Calculated properties

compound; symmetry; case; theory; result; experiment
SrMoW5S8; P1; at 5 GPa; r²SCAN; "lattice constant a 6.444 Å; lattice constant b 6.487 Å; lattice constant c 6.525 Å; density 8.282 g/cm³; mean distance to the nearest neighbour 2.434 Å; shortest distance from Sr to its first shell of neighbours 2.799 Å"; -
Sr2HfNiO6; Fm-3m; -; r²SCAN; "lattice constant a 7.817 Å; density 7.070 g/cm³; mean distance to the nearest neighbour 2.067 Å"; -
Nb5Mo3; P4/mmm; at 20 GPa; r²SCAN; "lattice constant a 3.150 Å; lattice constant c 12.63 Å; density 9.967 g/cm³; mean distance to the nearest neighbour 2.707 Å; shortest distance from Nb to its first shell of neighbours 2.700 Å; longest distance from Nb to its first shell of neighbours 3.214 Å"; -
LaAlS3; R-3c, No. 167; under uniaxial strain of -1.5% in the [1-100] direction; HSE; "lattice constant a 6.685 Å; lattice constant c 15.54 Å; density 4.289 g/cm³; mean distance to the nearest neighbour 2.468 Å; shortest distance from S to its first shell of neighbours 2.377 Å; longest distance from S to its first shell of neighbours 2.434 Å"; -
ZnS; P3m1, No. 156; -; r²SCAN; "lattice constant a 3.808 Å; lattice constant c 24.94 Å; density 4.133 g/cm³; mean distance to the nearest neighbour 2.333 Å"; ZnS (hexagonal, P63mc): density 4.089 g/cm³ (single crystal, 298 K)
C12H4Br4O2; P21/c; -; r2SCAN+D3(BJ); "lattice constant a 4.882 Å; lattice constant b 10.59 Å; lattice constant c 12.62 Å; density 2.617 g/cm³; mean distance to the nearest neighbour 1.331 Å; β of the conventional cell 103.6 °"; -
Zr3PbC; Cmcm, No. 63; -1.6% (010) biaxial strain; r²SCAN; "lattice constant a 3.400 Å; lattice constant b 12.66 Å; lattice constant c 9.033 Å; density 8.420 g/cm³; mean distance to the nearest neighbour 2.448 Å; shortest distance from C to its first shell of neighbours 2.286 Å"; -
Sr3Al2In4; C2/m, No. 12; -; GGA-PBEsol; "lattice constant a 11.68 Å; lattice constant b 4.864 Å; lattice constant c 9.355 Å; density 5.112 g/cm³; mean distance to the nearest neighbour 2.970 Å; β of the conventional cell 108.4 °"; -
α-WSnO4; -; -; GGA-PBEsol; "lattice constant a 5.590 Å; lattice constant b 11.73 Å; lattice constant c 4.988 Å; density 7.446 g/cm³; mean distance to the nearest neighbour 1.908 Å"; a = 5.627, b = 11.649, c = 4.997 Å (diffraction, on the paper's own axes)
Zn2SnGeO6; R3, No. 146; -; r²SCAN; "lattice constant a 5.153 Å; lattice constant c 13.57 Å; density 6.671 g/cm³; mean distance to the nearest neighbour 1.939 Å"; -
Ni3Cu5; P4mm; -; GGA-PBEsol; "lattice constant a 3.522 Å; lattice constant c 7.073 Å; density 9.344 g/cm³; mean distance to the nearest neighbour 2.471 Å"; -
BeZnHg3Te5; Pm, No. 6; -; HSE; "lattice constant a 7.716 Å; lattice constant b 4.449 Å; lattice constant c 18.46 Å; density 6.958 g/cm³; mean distance to the nearest neighbour 2.659 Å; β of the conventional cell 98.14 °"; -
Ti2InN MAX phase; -; -; GGA-PBEsol; "lattice constant a 3.052 Å; lattice constant c 13.89 Å; density 6.656 g/cm³; mean distance to the nearest neighbour 2.297 Å"; a = 3.077, c = 14.021 Å (powder, X-ray diffraction), density 6.54 g/cm³ (theoretical density from lattice parameters)
AgAl5; P4/mmm, No. 123; -; r²SCAN; "lattice constant a 2.850 Å; lattice constant c 11.91 Å; density 4.167 g/cm³; mean distance to the nearest neighbour 2.823 Å"; -
Sn3Pt2Se10; P-3m1, No. 164; -; r2SCAN+D3(BJ); "lattice constant a 3.785 Å; lattice constant c 29.05 Å; density 7.079 g/cm³; mean distance to the nearest neighbour 2.631 Å; shortest distance from Sn to its first shell of neighbours 2.700 Å; longest distance from Sn to its first shell of neighbours 2.705 Å"; -
TiRhPtCu; Pmmm, No. 47; at a pressure of 6 GPa; r²SCAN; "lattice constant a 3.498 Å; lattice constant b 3.843 Å; lattice constant c 4.004 Å; density 12.63 g/cm³; mean distance to the nearest neighbour 2.598 Å; shortest distance from Ti to its first shell of neighbours 2.598 Å"; -